Simulation summary

rhombohedral Ga₄InPAs₄ [R3m], 4 GPa; GAM; volume 23.5 Å³ per atom
CaLaAlSn [Amm2]; r2SCAN+SOC; volume 30.3 Å³ per atom
trigonal Sn₄Cu₃Au [P3̄m1]; r2SCAN; volume 19.7 Å³ per atom
tetragonal Cd₃BeS₄ [I4̄2m]; AM05; volume 21.8 Å³ per atom
Mg2Ge [P4/nmm]; MACE-MPA-0 (machine-learned potential); volume 20.5 Å³ per atom
Nb3GeO6 [P6322], +1.6% biaxial strain in the (0001) plane; SevenNet-l3i5 (machine-learned potential); volume 14.1 Å³ per atom
GePbC2 [P3m1], at 1 GPa; r2SCAN+rVV10; volume 15.1 Å³ per atom
alpha-NiMoO4 [C2/m], +2.4% biaxial strain in the (001) plane; MACE-MPA-0 (machine-learned potential); volume 13.2 Å³ per atom
tetragonal Fe₂CrCSn [P4/mmm], -2% (001) biaxial strain; rVV10 (remark: doubtful); volume 11.7 Å³ per atom
BaCaPb [P4/nmm]; N12; volume 39.6 Å³ per atom
CsCl-type GaRu, +1.5% (001) biaxial strain; PET-OMAD-S (machine-learned potential); volume 13.5 Å³ per atom; vs experimental value: unstrained GaRu (Pm-3m): volume = 13.64 Å³/atom (diffraction)
rhombohedral BiIn₂Cu [R3m], 1.5 GPa; r2SCAN; volume 24.1 Å³ per atom
monoclinic ReWS₂Te₂ [Cm]; r2SCAN+D3(BJ)-ATM; volume 21.9 Å³ per atom
tetragonal Ca₃SbBrCl₂ [P4/mmm]; BEEF-vdW; volume 32.1 Å³ per atom
orthorhombic Co₂MgAsP [Fmm2], Fmm2 ordering; PET-OMat-S (machine-learned potential); volume 14.1 Å³ per atom
monoclinic C₁₄H₈N₂ [P2₁], 1.5 GPa; rVV10 (remark: doubtful: this method may have relaxed the cell to another structure than the given one); volume 9.3 Å³ per atom; vs experimental value: C14H8N2 (P21) at ambient pressure: volume = 10.79 Å³/atom (173 K, diffraction)
tetragonal Np₂S₅ [P4₂/nmc]; PBEsol; volume 18.0 Å³ per atom
KAuH3 [I4/mmm]; PBEsol; volume 13.4 Å³ per atom
Hf2PdNi3Al2 [P3m1], -1.5% uniaxial strain along [11-20]; MACE-MPA-0 (machine-learned potential); volume 15.1 Å³ per atom
triclinic copper cadmium tin sulfide (Cu₂CdSnS₄) [P1]; MACE-MPA-0 (machine-learned potential); volume 22.0 Å³ per atom
C8H5NiS5 [P21], at 6 GPa; rVV10; volume 11.3 Å³ per atom; vs experimental value: C8H5NiS5 (P21) at ambient pressure: volume = 14.36 Å³/atom (293 K, diffraction)
tetragonal VLaS₄ [I4₁/a]; PBEsol; volume 22.8 Å³ per atom
rhombohedral BiLi₂TlCl₆ [R3̄]; r2SCAN (remark: doubtful); volume 29.0 Å³ per atom
hexagonal GaFe₆Ge [P6̄m2]; PET-OMat-S (machine-learned potential); volume 12.1 Å³ per atom